## hexagonal Cr2ZnC (P6_3/mmc)
PBEsol results
remark: doubtful
largest local magnetic moment (spin contribution): 0.001 μ_B

## orthorhombic BaMg2Au(001) (Cmcm), 8.4 Å thick layer
r2SCAN+SOC results
work function: 3.15 eV

## hexagonal La3Pt2NiSn3 (P-62m)
PBEsol results
bulk elastic modulus: 100 GPa

## trigonal TaPt3S4Se4 (P3m1)
r2SCAN+D3(BJ) results
average DOS within approximately ±0.4 eV of the Fermi level: 0.201 states/eV per atom

## tetragonal CaRuB (P4/nmm)
r2SCAN results
calculated E_g: 0.00 eV

## Mg8In (I4/mmm)
LDA results
average DOS within approximately ±0.4 eV of the Fermi level: 0.401 states/eV per atom

## Mo2SnS6 (P3m1), neutral Sn-on-S antisite (site 4 of 6), 36-atom cell
HSE06 results
calculated widest DOS gap near the Fermi level E_F: 0.332 eV
calculated E_gap (HOMO-LUMO): 0.332 eV

## anorpiment (arsenious sulfide) (P-1), S-site Br (BrS) (site 5 of 6), 1 out of 24
rVV10 results
total spin moment m_s of the cell: 1 μ_B
largest local magnetic moment (spin contribution): 0.253 μ_B

## orthorhombic In3Ga3As4Sb2 (Pmm2), neutral In vacancy (VIn) (site 2 of 3), 24-site supercell, all Δμ = 0 relative to the elemental phases
PBEsol results
E_f: 1.95 eV

## monoclinic gallium orthoniobate (P2/c)
HISS+SOC results
calculated smallest direct gap: 5.753 eV

## tetragonal mercury(II) selenide (P4_2/mnm), Hg-site Cu (CuHg), 1 out of 16
TPSSh results
total spin moment m_s of the cell: 1 μ_B
largest local magnetic moment (spin contribution): 0.119 μ_B

## orthorhombic uranic oxide(100) (P2_12_12_1), 10.4 Å thick layer
HSE06 results
calculated smallest direct gap: 3.683 eV
experiment: bulk UO3 (P21): band gap 2.17 eV (experimental value quoted from Idriss)